Calculated properties

Formula & Space group & Case & experimental value & Method & Remark & Result \\
\hline
Sn$_4$HgSe$_2$Te$_3$ & R3m & - & - & DFT-PBEsol & - & formation enthalpy -0.29 eV atom⁻¹ \\
Ba$_2$CeSnO$_6$ & Fm-3m & - & - & DFT-PBEsol & doubtful & hole effective mass (harmonic mean over directions) 1.828 m₀ \\
AlTa$_4$W$_5$ & P4/mmm & - & - & WC & doubtful: it includes the strain energy of another functional's geometry & formation enthalpy -0.03 eV atom⁻¹ \\
ScCr$_2$Si$_2$ & I4/mmm & - & - & MACE-MPA-0 (machine-learned potential) & not the ground state & mean atomic volume 14.5 Å^3/atom \\
SrAg$_2$SeTe & P3m1 & -3% equibiaxial strain in (10-10) & - & DD-PBE0 & - & computed lowest direct band-gap energy E$_{dir}$ 1.063 eV \\
Li2ZnGeS4 & Fmm2 & - & Li2ZnGeS4 (β, monoclinic, Pc): band gap 3.49 eV & DFT-HSE06 & - & computed VBM–CBM gap 3.41 eV \\
InAl$_6$Sb$_7$ & R3 & - & - & DFT-HSE06 & - & formation enthalpy -0.28 eV atom⁻¹ \\
anti-ThCr2Si2-type Dy$_2$BiO$_2$ & - & P = 5 GPa & - & DFT-PBEsol & - & net magnetic moment μ 1.97 μ_B/atom \\
PdAgSn$_6$ & P-1 & - & - & PET-OMat-S (machine-learned potential) & - & mean atomic volume 25.4 Å^3/atom \\
Ba2TlNbO6 & I4/m & - & - & rev-vdW-DF2 & doubtful: it includes the strain energy of another functional's geometry & formation enthalpy -2.53 eV atom⁻¹ \\
Nb6MoCo5 & Immm & - & - & DFT-r2SCAN & - & formation enthalpy -0.13 eV atom⁻¹ \\
Li$_2$AuTaSe$_2$S$_2$ & Fmm2 & - & - & DFT-PBEsol & - & formation enthalpy -0.75 eV atom⁻¹ \\
InGa3PSb3 & Amm2 & - & - & rSCAN & - & median photon energy of the optical transitions 3.407 eV \\
Cd$_2$TeSO$_8$ & P-4m2 & P = 0.5 GPa & - & DFT-r2SCAN & doubtful: the cell may not be fully relaxed & electron effective mass m* 0.51 m₀ \\
Cd$_3$Pb$_2$Se$_5$ & Imm2 & - & - & DFT-HSE06 & - & computed lowest direct band-gap energy E$_{dir}$ 2.383 eV \\
B20 PtAl & - & +0.5% [110] uniaxial strain & unstrained PtAl (P213): density 12.8 g/cm³ (X-ray) & DFT-r2SCAN & - & volumetric mass density 12.68 g/cc; avg. NN distance r$_{NN}$ 2.601 Å; shortest bond length from Pt to its first coordination sphere 2.599 Å; distance from platinum to the furthest atom in its first coordination sphere 2.632 Å; average transverse strain -0.159 % \\
Ti4TaAl5 & P4/mmm & - & - & PBEsol+DMFT & - & largest long-lived d-shell local moment in the paramagnetic state 0.309 Bohr magnetons; maximum equal-time d-shell moment 1.664 Bohr magnetons; mass enhancement m*/m 1.260 \\
MgZrCoIn & F-43m & - & - & DFT-r2SCAN & - & hole effective mass (harmonic mean over directions) 1.036 m₀; polycrystalline shear modulus in the Voigt-Reuss-Hill approximation 51.72 GPa; VRH-averaged elastic modulus E 134.6 GPa; c$_{11}$ 157.5 GPa; c$_{12}$ 90.79 GPa \\
C$_{10}$H$_8$Br$_2$Fe & P2$_1$ & - & highest zone-centre phonon 3110 cm⁻¹ (powder, 295 K, FTIR in KBr pellet) & r²SCAN+D3(BJ) & without LO-TO splitting & ω$_{max}$(Γ) 3248 cm^-1 \\
NbP & Pnma & - & - & DFT-PBEsol & - & DOS near E$_F$ (about ±0.4 eV) 0.498 states/eV per atom; polycrystalline shear modulus in the Voigt-Reuss-Hill approximation 110.0 GPa; VRH-averaged elastic modulus E 279.1 GPa; polycrystalline Poisson's ratio ν (Hill average) 0.269; longitudinal wave speed c$_L$ in a polycrystal 7.072 km s⁻¹; transverse acoustic velocity v$_T$ in polycrystalline form 3.977 km s⁻¹ \\
Mn$_3$N$_2$ & I4/mmm & -1% equibiaxial strain in (001) & - & PET-OMat-S (machine-learned potential) & not the ground state & mean atomic volume 9.6 Å^3/atom \\
SrVB4 & P6/mmm & - & - & TPSS & - & DOS near E$_F$ (about ±0.2 eV) 0.367 states/eV per atom \\
TiCoNiZn & F-43m & - & - & HSEsol & - & lowest optical phonon frequency at Γ (imaginary shown as negative) 202.7 cm^-1 \\
Al$_6$AsSb$_5$ & Pmm2 & - & - & M08-SO & - & computed VBM–CBM gap 3.22 eV \\